First-principles data

With r2SCAN, harmonic, we obtain for the europium palladium silicide EuPd2Si2 (space group I4/mmm, #139) (remark: without LO-TO splitting) a highest Γ-point phonon frequency of 361 1/cm. Experimentally, it has a highest zone-centre phonon of 339 cm⁻¹ (tetragonal ThCr2Si2-type, single crystal, 300 K, Raman scattering).
With RPBE, we obtain for perovskite YTiO3 (space group Pnma) (remark: without LO-TO splitting) a highest Γ-point phonon frequency of 490 1/cm. Measurements on YTiO3 (Pnma) find a highest zone-centre phonon of 650 cm⁻¹ (single crystal, 80 K, polarized Raman scattering).
With revPBE, we obtain for scheelite SrWO4 (space group I41/a, #88) (remark: without LO-TO splitting) a highest Γ-point phonon frequency of 893 1/cm. As measured, it has a highest zone-centre phonon of 921 cm⁻¹ (room-temperature Raman scattering).
Calculations on HoPO4 (space group I41/amd) with r2SCANh (remark: without LO-TO splitting) yield a highest Γ-point phonon frequency of 1080 1/cm. As measured, it has a highest zone-centre phonon of 1057 cm⁻¹ (Raman).
With r2SCAN, harmonic, we obtain for the potassium gadolinium fluoride K3GdF6 (space group P21/c, #14) (remark: without LO-TO splitting) a highest Γ-point phonon frequency of 459 1/cm.
Calculations on T′-Nd2CuO4 (space group I4/mmm) with r2SCAN+D4 (remark: without LO-TO splitting) yield a highest Γ-point phonon frequency of 518 1/cm. Measurements on it find a highest zone-centre phonon of 510 cm⁻¹ (single crystal, 300 K, infrared reflectance).
Calculations on α′-Ga2S3 (space group Cc, #9) with r2SCAN+D4 (remark: without LO-TO splitting) yield a highest Γ-point phonon frequency of 408 1/cm. In experiments on it, the highest zone-centre phonon is 407 cm⁻¹ (powder, Raman scattering).
Calculations on monazite-type LaVO4 with revPBE (remark: without LO-TO splitting) yield a highest Γ-point phonon frequency of 852 1/cm. In the lab, it shows a highest zone-centre phonon of 882 cm⁻¹ (single crystal, polarized Raman).
Calculations on γ-CuBr (space group F-43m, #216) with rVV10 (remark: without LO-TO splitting) yield a highest Γ-point phonon frequency of 122 1/cm. Experiment gives it a highest zone-centre phonon of 135 cm⁻¹ (77 K, inelastic neutron scattering).
With PBE0, we obtain for NiO (space group Fm-3m) (remark: without LO-TO splitting) a highest Γ-point phonon frequency of 381 1/cm. As measured, it has a highest zone-centre phonon of 399 cm⁻¹ (at room temperature, by infrared reflectivity, on a single crystal).
Calculations on scheelite-type BaMoO4 with SCAN (remark: without LO-TO splitting) yield a highest Γ-point phonon frequency of 907 1/cm. In the lab, it shows a highest zone-centre phonon of 892 cm⁻¹ (spontaneous Raman).
Calculations on FePS3 (space group C2/m, #12) with rev-vdW-DF2 (remark: without LO-TO splitting) yield a highest Γ-point phonon frequency of 509 1/cm. As measured, FePS3 (C2/m) has a highest zone-centre phonon of 580 cm⁻¹ (at room temperature, by Raman scattering, on a single crystal).
With PET-OMAD, harmonic, on a structure that the potential relaxed and DFT didn't, we obtain for tetragonal BiOI (space group P4/nmm) (remark: without LO-TO splitting) a highest Γ-point phonon frequency of 425 1/cm.
With PBE0, we obtain for the zirconium sulfide ZrS3 (space group P21/m, #11) (remark: without LO-TO splitting) a highest Γ-point phonon frequency of 561 1/cm. In the lab, it shows a highest zone-centre phonon of 527 cm⁻¹ (monoclinic ZrS3 type, Raman spectroscopy).
Calculations on HgTe (space group F-43m) with AM05 (remark: without LO-TO splitting) yield a highest Γ-point phonon frequency of 104 1/cm. When HgTe (zinc blende, F-43m) is measured, the highest zone-centre phonon is 116 cm⁻¹ (film, 1.5 K, resonant Raman scattering).
Calculations on rock-salt LiCl with HSE06+D3 (remark: without LO-TO splitting) yield a highest Γ-point phonon frequency of 224 1/cm. In the lab, LiCl (Fm-3m) shows a highest zone-centre phonon of 201 cm⁻¹ (film, far-infrared transmission).
Calculations on Ta4AlC3 MAX phase with PBEsol, harmonic, on the crystal relaxed again in that (remark: without LO-TO splitting) yield a highest Γ-point phonon frequency of 692 1/cm. Experiment gives it a highest zone-centre phonon of 685 cm⁻¹ (α, highest Raman-active mode, E1g, Raman spectroscopy).
Calculations on SiP2O7 (space group Pa-3, #205) with DFT-r2SCAN (remark: without LO-TO splitting) yield a highest Γ-point phonon frequency of 1362 1/cm. Experiment gives SiP2O7 (Pa-3) a highest zone-centre phonon of 1234 cm⁻¹ (cubic, polycrystal, Ag mode, Raman spectroscopy).
Calculations on 211 MAX phase V2AlC with vdW-DF3-opt2 (remark: without LO-TO splitting) yield a highest Γ-point phonon frequency of 707 1/cm.
With revPBE+D3, we obtain for rock-salt YbS (space group Fm-3m) (remark: without LO-TO splitting) a highest Γ-point phonon frequency of 247 1/cm. When YbS (Fm-3m) is measured, the zone-centre TO phonon is 199 cm⁻¹ (IR).
With optB86b-vdW, we obtain for the potassium lead chloride KPb2Cl5 (space group P21/c, #14) (remark: it relaxed far from the starting structure; without LO-TO splitting) a highest Γ-point phonon frequency of 215 1/cm.
With BLYP, we obtain for rutile SnO2 (remark: without LO-TO splitting) a highest Γ-point phonon frequency of 681 1/cm. In the lab, SnO2 (P42/mnm) shows a highest zone-centre phonon of 773 cm⁻¹ (rutile (cassiterite), Raman).
With DFT (LDA), we obtain for sylvanite (AgAuTe4) (remark: without LO-TO splitting) a highest Γ-point phonon frequency of 171 1/cm. In the lab, AgAuTe4 (P2/c) shows a highest zone-centre phonon of 158 cm⁻¹ (300 K, polarized Raman).
Calculations on MgAl2O4 spinel (space group Fd-3m) with PET-OMAD, harmonic, on a structure that the potential relaxed and DFT didn't (remark: without LO-TO splitting) yield a highest Γ-point phonon frequency of 736 1/cm. Experimentally, it has a highest zone-centre phonon of 782 cm⁻¹ (cubic spinel, single crystal, Raman spectroscopy).